Computed values

According to HSE06, Ca3SnSe4 [P4/mmm, No. 123] has a calculated Eg^dir of 0.65 eV and a calculated SOC-corrected band gap of 0.59 eV. According to r2SCAN, La2O2(CO3) [C2/c, No. 15] has an electronic part of the relative permittivity at the r²SCAN level of 3.62. According to BEEF-vdW, Pr7Ni3 [P6_3mc, No. 186] has a V/N of 28.3 Å3/atom. According to r2SCAN, Ca2BN [C2/m] has a magnetic moment of 0.00 μB per atom. At the the study of a defect (r2SCAN, against HSE06's band edges) level, Sn_Se in MgBeSe2 [I-42d, No. 122] shows a ΔHf of the defect at EF = E_VBM + Eg/2 in its most favorable growth limit of 3.08 eV. According to r2SCAN, Ba7Au4P [Cm] has a magnetic moment of 0.00 μB per atom. At the G₀W₀@r2SCAN level, Ba3SrNb2O9 [P6_3/m, No. 176] shows a quasi-particle gap from single-shot GW of 5.77 eV. At the r2SCAN level, O_i in Sr4Bi6O19 [I23, No. 197] (remark: may include the filling of a band) shows a binding energy (BE) of one additional O atom of -0.17 eV. At the r2SCAN level, Si2BAs [R3m, No. 160] shows a density ρ of 3.48 g cm⁻³ and a cohesive energy (E_coh) of 4.52 eV/atom. According to r2SCAN, the (100) facet of Ti2VPd [Fm-3m, No. 225] has a surface energy γ of 2.08 J m-2. At the r2SCAN level, the (001) facet of Zn8In8Al7BO32 [Fmm2, No. 42] shows a surface energy γ of 1.24 J m-2. According to r2SCAN, NaRh2Sn [P6_3/mmc, No. 194] (NM calculation) has a V/N of 17.9 Å3/atom. According to r2SCAN+rVV10, La3ZrO [Pm-3m, No. 221] has a formation energy of -1.17 eV/atom. According to r2SCAN, SnTa2O6 [C2/c] has a bulk modulus of 125 GPa. According to DD-r2SCANH with spin-orbit coupling, CuBe2GaTe4 [I-42m, No. 121] has a calculated VBM–CBM gap of 1.45 eV. At the HSEsol level, Pb7BeGa16Te16Se16 [P1, No. 1] shows a calculated VBM–CBM gap of 1.82 eV. At the r2SCAN+rVV10, against HSE06's band edges level, N_Se in W3MoSe8 [P-6m2, No. 187] shows an acceptor transition level relative to the valence band maximum of 0.66 eV and a trap depth of the deepest defect level, relative to the nearest band edge of 0.66 eV. At the an optimally tuned hybrid (PBE-based, with a spin-orbit correction) level, SrCa2O3 [P-3m1, No. 164] shows a calculated direct–fundamental bandgap difference (optimally tuned hybrid functional) of 0.31 eV. According to PBEsol, CuGe64 [R-3m, No. 166] has a density ρ of 5.29 g cm⁻³, an energy above the lowest-energy combination of other phases of 28 meV per atom and a DOS at EF of 0.10 per eV per atom. According to r2SCAN, the (301) facet of Co4Pt5 [I4/mmm, No. 139] (remark: on (301), O next to Co, H to Pt) has an Ea(H2O* dissociation, r2SCAN) of 0.61 eV, a r2SCAN dissociative adsorption energy of H2O (adjacent fragments) of -1.17 eV and a H2O dissociation TS energy (r2SCAN) of 0 eV. At the r2SCAN+rVV10 level, Ba4InI3 [Pm-3m] shows a V/N of 43.0 Å3/atom. At the HSE06 level, Cu2CdGeS4 [I-42m, No. 121] shows a calculated Eg^dir of 1.60 eV and a calculated SOC-corrected band gap of 1.59 eV. Experimentally, Cu2CdGeS4 (Pmn21) has a band gap of 2.04 eV (powder, external quantum efficiency edge). Experimentally, Cu2CdGeS4 (orthorhombic wurtzite-like, Pmn21) has a band gap of 2.05 eV (quoted from earlier experiment). At the RPBE level, the (11-20) facet of CoCu3Al6 [P3m1, No. 156] (remark: on (11−20), next to Co and Cu) shows a RPBE dissociative adsorption energy of H2 (adjacent fragments) of -0.62 eV. According to r2SCAN, a neutral O vacancy in CaMg3O4 [Cmmm] (O-rich) has a ΔEf of 7.08 eV. At the r2SCAN level, perovskite CuSeO3 [Pnma] shows a V/N of 11.8 Å3/atom. Measurements on CuSeO3 (P-1) find a volume of 13.20 Å³/atom (diffraction). At the r2SCAN, against HSE06's band edges level, Y_Si in SrSiO3 [Pm-3m, No. 221] shows an acceptor transition level relative to the valence band maximum of 0.72 eV and a trap depth of the deepest defect level, relative to the nearest band edge of 0.72 eV. According to r2SCAN, the (110) facet of Fe5Ni4 [I4/mmm, No. 139] has a WF of 4.55 eV. At the r2SCAN level, Ti5S8 [C2/m, No. 12] shows a density ρ of 3.49 g cm⁻³, an energy above the lowest-energy combination of other phases of 2 meV per atom, a cohesive energy (E_coh) of 5.23 eV/atom and a DOS at EF of 0.39 per eV per atom. According to RPBE, Ti3Ni4Zn [R-3m] has a COOH adsorption energy (RPBE) of -0.79 eV, a HCOO adsorption energy (RPBE) of -1.65 eV and a DFT-RPBE adsorption energy of COOH relative to that of HCOO of 0.864 eV. According to r2SCAN+U, trirutile-type NiSb2O6 has a magnetic moment of 0.00 μB per atom. According to r2SCAN, the (001) facet of YAu2 [I4/mmm, No. 139] (slab: large) has a r²SCAN adsorption energy of O of -1.09 eV. At the HSE06 level, wurtzite-derived Zn2SbN3 shows a calculated Eg^dir of 1.51 eV. When Zn2SbN3 (alloy, P63mc) is measured, the band gap is 1.55 eV (film, 4.25 K, near-band-edge photoluminescence).